Rh2Co, (0001) film, about 13 Å thick ({111} on the underlying cubic axes) / GGA-PBEsol / lattice constant a 2.633 Å / mean distance to the nearest neighbour 2.541 Å / height between the outermost atoms 10.37 Å
InGa3Se4 [P2/m] / PBEsol+D3(BJ) (remark: doubtful: it includes the strain energy of another functional's geometry) / energy of formation -0.5 eV per atom
CsRbAgSb [P2_1/m, #11], neutral antimony-site vacancy, supercell of 32 atoms / r²SCAN (remark: doubtful: the moment doesn't fit the electron count, so bands are partly filled on this k-mesh) / computed widest gap near the Fermi level 0.782 eV / computed gap between filled and empty levels 0.000 eV
Ti6VCrMn8 [I4/mmm, #139] / GGA-PBEsol (remark: doubtful: the average over energy may be far from the value at the Fermi level itself, and can even change the other way) / density of states within about 0.4 eV of the Fermi level 0.909 states/eV per atom
CoPdNi2 [P-6m2], (11-20) surface, 3.8 Å film / SevenNet-0 (machine-learned potential) / surface energy 1.9 J/m²
MgZnO2 [Pmma, #51], (100) facet, film thickness 6.4 Å / HSE12 / computed smallest direct gap 4.380 eV [measured: MgZnO2 (alloy, P63mc): band gap = 4.5 eV (film)]
SnPt4Se10 [P-3m1, #164], neutral platinum self-interstitial, supercell of 45 atoms / r2SCAN+D3(BJ) (remark: doubtful: the cells may differ in a second way, such as a distortion that only some of them made, so their differences needn't come from the stated change) / density of states within about 0.4 eV of the Fermi level 0.213 states/eV per atom
SnGe2Si4 [Imm2, #44], neutral germanium on the tin site (next to 2 Ge and 2 Si), relative to the pure elements, supercell of 28 atoms / vdW-DF2 (remark: doubtful: it includes the strain energy of another functional's geometry) / defect formation energy -0.8 eV
MgCuInTe3 [Cm, #8], (010) facet, film thickness 4.4 Å / HSE03 / computed smallest direct gap 2.112 eV
TiMo3Te8 [Pmm2, #25] / rVV10 / density of states within about 0.4 eV of the Fermi level 0.478 states/eV per atom
PtSeTe [C2/m, #12], (010) facet, film thickness 9.9 Å / mBEEF (remark: doubtful: it includes the strain energy of another functional's geometry) / surface energy 0.8 J/m²
Mn2Pd3Ag5Au [Cm, #8] / HSE (remark: doubtful: it includes the strain energy of another functional's geometry) / energy of formation -0.2 eV per atom
Co21Ga2B6 [Fm-3m], C substituting for B, 1 in 6 / GGA-PBEsol / density of states within about 0.4 eV of the Fermi level 1.168 states/eV per atom / spin polarisation near the Fermi level -36.60 % / net spin moment of the cell 19.08 μB / largest spin moment on one atom 1.588 μB
Ru5Co [R32, #155], (10-10) facet, film thickness 6.6 Å / r²SCAN / density of states within about 0.2 eV of the Fermi level 1.080 states/eV per atom / spin polarisation near the Fermi level 7.50 % / largest spin moment on one atom 2.075 μB
CdInAlSe4 [I-4], S substituting for Se, 1 in 20 / HSE (remark: doubtful: it includes the strain energy of another functional's geometry) / substitution energy -0.1 eV
Ba4CuAu2Zn [Cm, #8] / GGA-PBEsol / mean distance from Au to its 2 nearest neighbours 2.867 Å / mean distance from Cu to its 2 nearest neighbours 2.629 Å
Ta2VO6 [C2/m, #12], (010) facet, film thickness 7.4 Å / r2SCAN+rVV10 / net moment 0.3 μB per atom
Y3IrPdAgIn3 [P3], Sn substituting for In, 1 in 9 / r²SCAN / density of states within about 0.4 eV of the Fermi level 0.476 states/eV per atom
Sc2Pd2Ag [P4/mbm], Zn substituting for Pd, 1 in 12 / r²SCAN / lattice constant a 7.436 Å / lattice constant c 3.330 Å / mean distance from the doped site to its 9 nearest neighbours 2.809 Å / change in volume per atom 0.050 %
TiIr5 [Cmmm] / optPBE-vdW / density of states within about 0.2 eV of the Fermi level 0.831 states/eV per atom
BaMgCdPAs [Cmc2_1, #36] / r²SCAN / hole mass (harmonic mean over directions) 0.295 m_e / shear modulus (Hill average) 22.90 GPa / Young's modulus (Hill average) 59.76 GPa / Poisson's ratio (Hill average) 0.304 / longitudinal speed of sound in a polycrystal 4.047 km/s / transverse speed of sound in a polycrystal 2.146 km/s
monoclinic lanthanum monosilicate, yttrium on the lanthanum site (8-fold site), 1/8 substitution / r²SCAN / substitution energy 0.2 eV
Cr2CO [Cmcm, #63] / HSE / largest spin moment on one atom 2.422 μB
SrPt2GaGe [P4/nmm, #129], neutral gallium self-interstitial, relative to the pure elements, supercell of 30 atoms / HSE (remark: doubtful: it includes the strain energy of another functional's geometry) / defect formation energy 1.1 eV
MgScTiS4 [Imma, #74], neutral magnesium-site vacancy, relative to the pure elements, supercell of 28 atoms / GGA-PBEsol / defect formation energy 1.8 eV
CaIr2Zn4 [I4/mmm], neutral Ir vacancy, 28-atom cell, from the pure elements / GGA-PBEsol / defect formation energy 1.9 eV
lanthanum yttriate (LaYO3) [R-3, #148], (0001) facet, film thickness 10.2 Å / HSE / computed band gap 2.8 eV
Mn5Si [P4/mmm, #123] / WC / net moment 0.5 μB per atom
TaNbFe2Co2Ga2 [P-4m2, #115] / MACE-MPA-0 (machine-learned potential) / energy of mixing from NbFeCoGa and TaFeCoGa in the F-43m structure -1.266 meV/atom
Zn2CdHg4STe6 [Cm, #8] / optPBE-vdW (remark: doubtful: it includes the strain energy of another functional's geometry) / energy of formation -0.2 eV per atom
lithium azide (LiN3) [C2/m, #12], (010) facet, film thickness 6.6 Å / HSE / ionization potential 6.8 eV
AuAgIn [I4mm, #107] / MACE-MPA-0 (machine-learned potential) / bulk modulus 78 GPa